Simulation summary

formula	space group	case	theory	remark	result	observed
orthorhombic In$_{2}$Ga$_{2}$N$_{3}$As	Pmm2	-	GFN1-xTB (tight binding)	-	atomic volume 16.8 Å^3/atom	-
Mg4SnSiO8	F-43m	-2.4% biaxial strain in the (001) plane	mBJ	-	calculated electronic band gap 5.24 eV	-
orthorhombic Pd$_{5}$CoSi$_{2}$Ge	Amm2	uniaxial strain ε = -1% along [100]	PBEsol	-	DOS within ~0.2 eV of E$_{F}$ 0.453 states/eV per atom; energy relative to the unstrained structure 0.320 meV/atom; stress along the uniaxial loading direction (positive for tension) -0.626 GPa	-
AgInNF	P3m1	-	PET-MAD-S 1.6 (machine-learned potential)	doubtful: it includes the strain energy of another functional's geometry	enthalpy of formation -0.06 eV/atom	-
Mg2SeTe	R3m	-	MACE-MPA-0 (machine-learned potential)	-	elastic constant C$_{44}$ 11.79 GPa; Poisson's ratio (Voigt–Reuss–Hill average) 0.347; v$_{L}$ (polycrystal) 4.245 km s⁻¹; polycrystalline shear wave velocity 2.052 km s⁻¹; Debye temperature (elastic) 219.6 K	-
HgCd3S2Se2	P3m1	+2% biaxial strain in the (0001) plane	WC	-	calculated electronic band gap 0.16 eV	-
WCrO$_{6}$	-	free-standing 2D crystal, lattice parameters set to WMoO$_{6}$ values	PBE	doubtful	E$_{vac}$ − E$_{CBM}$ 7.84 eV	-
CaPt3O6	Cmmm	-	LAK	doubtful: it includes the strain energy of another functional's geometry	enthalpy of formation -1.37 eV/atom	-
monoclinic CrMn$_{3}$Te$_{4}$	C2/m	-	r2SCAN	-	D(E$_{F}$) 0.326 states/eV per atom; spin polarisation in the vicinity of the Fermi level -99.86 %; largest on-site spin moment 4.295 μ_B	-
rhombohedral MgZn$_{4}$S$_{4}$Se	R3m	biaxially strained by +1.2% in the (0001) plane	PBEsol	-	lattice parameter a 3.911 Å; c lattice constant 47.14 Å; density ρ 3.933 g cm⁻³; mean NN distance 2.351 Å; shortest S–neighbor distance in the first coordination shell 2.316 Å; distance from sulfur to the furthest atom in its first coordination sphere 2.454 Å	-
InSe	I4/mcm	on the lattice of InTe	PBE	-	mean NN distance 2.913 Å; ⟨d⟩ from the Se site to its 2 NNs 2.678 Å	-
InGaTe2	P-6m2	-	PBE+D3	doubtful: it includes the strain energy of another functional's geometry	enthalpy of formation -0.34 eV/atom	-
hexagonal LuGaO$_{3}$	P6$_{3}$/mmc	-	PBE0@PBE	-	calculated electronic band gap 5.21 eV	-
fluorite-type cobalt disilicide	Fm-3m	biaxially strained by -1.5% in the (001) plane	PET-OMAD-S (machine-learned potential)	-	atomic volume 12.3 Å^3/atom	unstrained CoSi2 (Fm-3m): volume 12.87 Å³/atom (diffraction)
InGaAs2	P1	-	PBE	-	total energy with respect to the C2-ordered phase 0.169 meV/atom	-
Ta2Nb2AsN3	C2	-	PET-OMAD-S (machine-learned potential)	-	K$_{0}$ 246 GPa	-